{"formula": "CaNiGe3", "sg": "I4mm, no. 107", "xc": "DFT (r2SCAN)", "volume [Å³ per atom]": 18.1}
{"formula": "RuSi4P4", "sg": "P1, no. 1", "xc": "hybrid DFT (HSE06)", "volume [Å³ per atom]": 16.6}
{"formula": "Hf2CuGe4", "sg": "Cmcm", "xc": "DFT (r2SCAN)", "volume [Å³ per atom]": 16.8, "experiment": "volume = 16.57 Å³/atom (diffraction)"}
{"formula": "As2TeSe2", "sg": "C2/m, no. 12", "xc": "vdW-DF3-opt2", "volume [Å³ per atom]": 25.4}
{"formula": "CdZn2S3", "sg": "Cmc21, no. 36", "xc": "DFT (r2SCAN)", "volume [Å³ per atom]": 21.3}
{"formula": "Mg4Mn5Te3O18", "sg": "C2/c, no. 15", "xc": "r2SCAN+U", "volume [Å³ per atom]": 11.9}
{"formula": "Ti15TcN8", "sg": "Imm2, no. 44", "xc": "DFT (r2SCAN)", "volume [Å³ per atom]": 12.2}
{"formula": "β-ZrI2", "xc": "r2SCAN+rVV10", "volume [Å³ per atom]": 32.4, "experiment": "volume = 31.73 Å³/atom (diffraction)"}
{"formula": "Mg8Sn7SiAs16", "sg": "I-4, no. 82", "xc": "HSEsol", "volume [Å³ per atom]": 26.5}
{"formula": "NaCl-type YSe", "xc": "r2SCAN+rVV10", "volume [Å³ per atom]": 23.6, "experiment": "volume = 23.76 Å³/atom (diffraction)"}
{"formula": "Ir5Pd", "sg": "Cmmm, no. 65", "xc": "DFT (r2SCAN)", "volume [Å³ per atom]": 14.3}
{"formula": "LaAuTe2", "sg": "Pbcm, no. 57", "xc": "DFT (r2SCAN)", "volume [Å³ per atom]": 29.9}
{"formula": "Ba7ZnAs16S32", "sg": "P1, no. 1", "xc": "HSEsol", "volume [Å³ per atom]": 25.8}
{"formula": "polar orthorhombic ZrO2", "xc": "DFT (r2SCAN)", "volume [Å³ per atom]": 11.4, "experiment": "volume = 11.28 Å³/atom (diffraction)"}
{"formula": "CoNiSb2", "sg": "P-3m1, no. 164", "xc": "DFT (r2SCAN)", "volume [Å³ per atom]": 16.9}
{"formula": "Cu3TaTe4", "sg": "P-43m, no. 215", "xc": "DFT (r2SCAN)", "volume [Å³ per atom]": 26.5}
{"formula": "CuZn2GaS4", "sg": "I-4", "xc": "hybrid DFT (HSE06)", "volume [Å³ per atom]": 19.4, "experiment": "CuZn2GaS4 (I-42m): volume = 19.03 Å³/atom (299 K, diffraction)"}
{"formula": "Ag2CdGeSeS3", "sg": "Cm, no. 8", "xc": "hybrid DFT (HSE06)", "volume [Å³ per atom]": 24.0}
{"formula": "FeNbO4", "sg": "I41md, no. 109", "xc": "DFT (r2SCAN)", "volume [Å³ per atom]": 11.1, "experiment": "FeNbO4 (P2/c): volume = 10.82 Å³/atom (diffraction)"}
{"formula": "ZnInPSe", "sg": "R3m, no. 160", "xc": "r2SCAN+rVV10", "volume [Å³ per atom]": 24.1}
{"formula": "NaSiP", "sg": "P63mc", "xc": "r2SCAN+rVV10", "volume [Å³ per atom]": 20.2}
{"formula": "Pd3Cu13", "sg": "Amm2, no. 38", "xc": "DFT (r2SCAN)", "volume [Å³ per atom]": 12.2}
{"formula": "AcAu3Zn2", "sg": "Cmcm, no. 63", "xc": "DFT (r2SCAN)", "volume [Å³ per atom]": 20.9}
{"formula": "CuZn2GaTe4", "sg": "I-4, no. 82", "xc": "DFT (r2SCAN)", "volume [Å³ per atom]": 27.9}
{"formula": "Ca8La8CuCo7Nb8O48", "sg": "P1, no. 1", "xc": "r2SCAN+U", "volume [Å³ per atom]": 12.4}
{"formula": "Pr2Zn6Si3", "sg": "P-62m, no. 189", "xc": "DFT (r2SCAN)", "volume [Å³ per atom]": 18.2}
{"formula": "rock-salt NaF", "sg": "Fm-3m", "xc": "r2SCAN+rVV10", "volume [Å³ per atom]": 11.9, "experiment": "volume = 12.44 Å³/atom (303 K, diffraction)"}
{"formula": "NaRuAs", "sg": "P4/nmm, no. 129", "xc": "DFT (r2SCAN)", "volume [Å³ per atom]": 19.0}
{"formula": "Ti2VPt5", "sg": "Ibam, no. 72", "xc": "DFT (r2SCAN)", "volume [Å³ per atom]": 15.1}
{"formula": "defect chalcopyrite CdGa2Te4", "xc": "DFT (r2SCAN)", "volume [Å³ per atom]": 32.9, "experiment": "volume = 31.32 Å³/atom (diffraction)"}
{"formula": "Y3ZnSi2", "sg": "Pnma, no. 62", "xc": "DFT (r2SCAN)", "volume [Å³ per atom]": 22.7}
{"formula": "Sr3GaN3", "sg": "P63/m", "xc": "DFT (r2SCAN)", "volume [Å³ per atom]": 19.2, "experiment": "volume = 19.25 Å³/atom (235 K, diffraction)"}